Simulation summary

formula; symmetry; system; functional; result; experiment
Li2Sr2AlN3; P3m1; -; r2SCAN+rVV10; V/N 13.0 Å³/atom; -
AsFeMn; Pnma; -; DFT (PBE); heat of formation -0.15 eV atom⁻¹; -
CrI2 (chromium(II) iodide); P63/mcm; -; r2SCAN+rVV10; "maximum atomic magnetic moment μ_max 3.92 μB; magnetisation μ_0M 0.50 T; unsigned degree of spin polarisation at E_F 100 %; FM stabilisation energy against the most favourable competing order 78 meV per magnetic atom"; CrI2 (Cmc21): ordered moment = 2.95 μB (for Cr, 8 K, time-of-flight neutron powder diffraction)
ThOSe (thorium oxyselenide); P4/nmm; -; r2SCAN meta-GGA; "ρ 9.42 g cm⁻³; energy relative to competing phases -98 meV atom⁻¹; cohesive energy (E_coh) 6.99 eV atom⁻¹"; density = 9.61 g/cm³ (PbFCl type, directly measured density)
FeMnZr; Imma; -; r2SCAN meta-GGA; "ρ 7.29 g cm⁻³; energy relative to competing phases 53 meV atom⁻¹; cohesive energy (E_coh) 4.66 eV atom⁻¹; electronic DOS g(E_F) 0.76 per eV per atom"; -
AgCl6Ti; P-1; -; r2SCAN+U+rVV10; heat of formation -1.24 eV atom⁻¹; -
SSeZn; P213; -; HSEsol; V/N 18.6 Å³/atom; -
BeCl4LiNa; Ama2; -; DFT (PBE); net magnetization 0.00 μB/atom; -
CrMgO6V2; R3; -; r2SCAN meta-GGA; net magnetization 0.00 μB/atom; -
MnNbO3; Im-3; double counting: following, kelvin: 600; PBEsol+DMFT at 600 K; DMFT lasting moment m averaged over the Mn sites 4.8 μB; -
At2Cs3I2Tl; Fm-3m; -; HSEsol; theoretical energy gap 3.06 eV; -
thiospinel FeS4Sc2; -; -; r2SCAN meta-GGA; "maximum atomic magnetic moment μ_max 3.34 μB; magnetisation μ_0M 0.00 T"; -
Be5H11Li; C2221; compare: mixture; BEEF-vdW against the same mixture; reaction energy for formation from competing phases with the BEEF-vdW functional 12 meV atom⁻¹; -
CeGe2Mn2N; P4/mmm; -; r2SCAN meta-GGA; "maximum atomic magnetic moment μ_max 3.06 μB; magnetisation μ_0M 0.94 T; unsigned degree of spin polarisation at E_F 2 %; FM stabilisation energy against the most favourable competing order 12 meV per magnetic atom"; -
CoMn2NiSb2; P-4m2; -; r2SCAN meta-GGA; net magnetization 1.20 μB/atom; -
Ti2CdH2; I4/mmm; -; rev-vdW-DF2; "ρ 6.03 g cm⁻³; electronic DOS g(E_F) 0.766 per eV per atom"; -
rock-salt CoO; Fm-3m; -; r2SCAN linear response; "energy width of the spin-wave dispersion from a linear-response (LR) calculation 107 meV; Curie-Weiss temperature from linear response -150 K"; Curie-Weiss temperature = -330 K (fcc magnetic ion lattice)
BBeCa; P63/mmc; -; r2SCAN meta-GGA; K_0 78 GPa; -
Hg3F2; Pa-3; -; r2SCAN+D4; theoretical energy gap 2.06 eV; -
Cl4Li2Mg; Imma; -; DFT (PBE); "ρ 2.06 g cm⁻³; energy relative to competing phases 8 meV atom⁻¹; cohesive energy (E_coh) 3.37 eV atom⁻¹"; -
Mn6PtGa; P-6m2; -; r2SCAN meta-GGA; V/N 14.7 Å³/atom; -
Tl5Lu3Y2O10; C2/m; -; HSE06+D3; theoretical energy gap 2.42 eV; -
LiSrAlF6; F-43m; -; DFT (PBE); net magnetization 0.00 μB/atom; -
TlSrI3; R3c; -; r2SCAN meta-GGA; high-frequency dielectric constant ε_∞ (r2SCAN) 3.78; -